In4Al3P4Sb3 (R3m, #160) by PET-MAD-S 1.6 (machine-learned potential) (remark: without LO-TO splitting) => top optical phonon 443 cm⁻¹
ordered Mg0.5Cd0.5Se (P-4m2, #115) by GGA-PBEsol => lowest optical phonon at the zone centre (negative if imaginary) 39.42 cm⁻¹, mean electronic relative permittivity 6.003, long-wavelength refractive index (mean over directions) 2.450
Ga3AlPAs3 (R3m), at 2 GPa by HSE => change in volume -2.445 %
alpha-germanium monotelluride by GGA-PBEsol (remark: doubtful: the k-mesh, or the interpolation on it, may be too coarse) => mean linear thermal expansion coefficient at 300 K 14.16 10⁻⁶/K [observed: linear thermal expansion coefficient = 23 10⁻⁶/K (298 K)]
CSi4 (Imma, #74) by GGA-PBEsol => lowest optical phonon at the zone centre (negative if imaginary) -629.5 cm⁻¹
trigonal selenium (P3_121, #152) by r2SCAN+rVV10 => volume 26.8 Å³ per atom [observed: volume = 27.10 Å³/atom (diffraction)]
LaCoP (I41md), +1.6% biaxial strain in the (001) plane by PET-OMat-S (machine-learned potential) => energy relative to the unstrained cell 4.555 meV/atom, mean in-plane stress, positive in tension 2.334 GPa
Pb4HgS5 (R-3m, #166) by r²SCAN (remark: without LO-TO splitting) => top optical phonon 240 cm⁻¹
LaNiZnGa (R3m, #160) by LDA => density of states within about 0.2 eV of the Fermi level 0.779 states/eV per atom, mean Fermi velocity 3.265 10⁵ m/s
LiScC (F-43m, #216) by GW (G0W0@r2SCAN) => calculated band gap 1.67 eV
MgCd2S2Te (P3m1) by evGW@r2SCAN => calculated band gap 1.37 eV
Ti4C (I41/amd) by SOGGA => volume 13.9 Å³ per atom